BST50 [Pm, no. 6], +1.5% uniaxial strain parallel to [100] by DFT (PBE) -> mean electron effective mass 0.75 m_e
TaWMoN3 [P3m1, no. 156] by PET-OMAD-S (machine-learned potential) -> bulk modulus 336 GPa
Li3LaBi2 [P-3m1, no. 164], biaxially strained by +2% in the (0001) plane, cell otherwise fixed by r²SCAN+D3(BJ)-ATM -> lowest optical phonon at the zone centre (negative if imaginary) 62.20 cm⁻¹
chalcopyrite zinc tin arsenide by SevenNet-l3i5 (machine-learned potential) -> volume 26 Å³/atom; vs lab value: volume = 25.04 Å³/atom (diffraction)
Na2HgO2 [I4/mmm], +2.4% biaxial strain in the (001) plane by PET-OMat-S (machine-learned potential) -> energy relative to the unstrained cell 4.267 meV/atom, mean in-plane stress, positive in tension 1.657 GPa
BaPbHf2O6 [I-42m, no. 121] by DFT (PBE) (remark: doubtful) -> hole mass (harmonic mean over directions) 2.165 m_e
La2ScAlO6 [I4/m, no. 87], -1% uniaxial strain parallel to [100] by MACE-MPA-0 (machine-learned potential) -> energy relative to the unstrained cell 0.868 meV/atom, uniaxial stress, positive in tension -2.284 GPa
Ga2Al3As4Sb [R3m, no. 160] by PET-OMat-S (machine-learned potential) -> shear modulus (Hill average) 35.51 GPa, Young's modulus (Hill average) 88.69 GPa, elastic constant C11 110.3 GPa, elastic constant C12 34.17 GPa, elastic constant C13 29.58 GPa, elastic constant C33 122.5 GPa
MgHgTe2 [P3m1] by MACE-MPA-0 (machine-learned potential) -> volume 36 Å³/atom
As8Te9 [R-3m] by PBE+D3(BJ) -> volume 26 Å³/atom
In3AlSb2As2 [C2, no. 5], ε_biax = -1.6% in the (100) plane by hybrid DFT (HSE06) -> calculated smallest direct gap 0.670 eV
KLiH2Te2 [Pm, no. 6] by DFT (PBE) -> shortest distance from Li to its first shell of neighbours 2.342 Å, longest distance from Li to its first shell of neighbours 2.463 Å
AlOCl [Pmmn] by DFT (LDA) -> mean electron effective mass 0.38 m_e
wurtzite indium arsenide, ε_biax = +2.4% in the (11-20) plane by DFT (LDA) -> volume 28 Å³/atom; vs lab value: unstrained InAs (F-43m): volume = 27.79 Å³/atom (diffraction)
1T-titanium diselenide [P-3m1, no. 164], ε_biax = -1.2% in the (0001) plane by DFT (LDA) -> lowest optical phonon at the zone centre (negative if imaginary) 144.4 cm⁻¹
Ga2AlP2As [P3m1, no. 156] by DFT (PBE) -> elastic constant C13 33.77 GPa, elastic constant C33 151.2 GPa, elastic constant C44 40.88 GPa, Poisson's ratio (Hill average) 0.239, Vickers hardness (empirical estimate) 6.989 GPa, longitudinal speed of sound in a polycrystal 5.915 km/s
carbon, two-dimensional structure, in-plane uniaxial ε = +1%, ⊥ shortest lattice translation by DFT (PBEsol) -> mean distance to the nearest neighbour 1.422 Å, height between the outermost atoms 0.000 Å, shortest distance from C to its first shell of neighbours 1.422 Å, longest distance from C to its first shell of neighbours 1.431 Å, transverse strain in the plane -0.179 %
Sr4Ti3O10 [I4/mmm, no. 139] by DFT (PBE) -> formation energy -3.1 eV/atom
Si2N2O [Cmc21] by PET-OMat-S (machine-learned potential) -> lowest optical phonon at the zone centre (negative if imaginary) 175.4 cm⁻¹
P2OSe2 [P4/nmm, no. 129] by DFT (LDA) (remark: doubtful) -> density of states within about 0.2 eV of the Fermi level 0.073 states/eV per atom
Ga2AlN3 [P63mc] by hybrid DFT (HSE06) (remark: doubtful: it includes the strain energy of another functional's geometry) -> energy relative to the P3m1 order with 17% unlike pairs 0.746 meV/atom
Nb3GeS4O [P-6m2, no. 187] by DFT (PBEsol) (remark: doubtful: it includes the strain energy of another functional's geometry) -> formation energy -0.6 eV/atom
GaAl2P2As [Cm, no. 8] by DFT (PBE) -> mean electron effective mass 0.26 m_e
dimolybdenum nitride [I41/amd, no. 141], -0.75% uniaxial strain parallel to [100] by rev-vdW-DF2 -> density of states within about 0.2 eV of the Fermi level 0.667 states/eV per atom
CoPt2NiSi2 [R3m], at 6 GPa by DFT (PBEsol) -> calculated band gap 0.0 eV
erlichmanite (osmium disulfide) by DFT (PBEsol) -> formation energy -0.5 eV/atom; vs lab value: formation enthalpy = -146 kJ/mol (298 K)
Co2FeAl [Cmmm, no. 65] by SCAN (remark: doubtful) -> density of states within about 0.2 eV of the Fermi level 0.238 states/eV per atom, spin polarisation near the Fermi level 52.23 %
CdSnI4 [C2/m, no. 12] by rev-vdW-DF2 -> mean distance from the I site to its 3 nearest neighbours 3.108 Å
wurtzite silicon carbide, under an applied pressure of 10 GPa by WC -> calculated smallest direct gap 3.927 eV; vs lab value: SiC (cubic, F-43m) at ambient pressure: smallest direct gap = 6.0 eV (300 K)
WNbCrN3 [Imm2, no. 44] by SevenNet-0 (machine-learned potential) (remark: without LO-TO splitting) -> highest zone-center phonon frequency 612 cm-1
ScBP2 [Amm2, no. 38], with the lattice vectors of ScBAs2 by DFT (PBE) -> density of states within about 0.4 eV of the Fermi level 0.263 states/eV per atom
KSnAs [P63/mmc, no. 194] by SevenNet-l3i5 (machine-learned potential) -> formation energy -0.2 eV/atom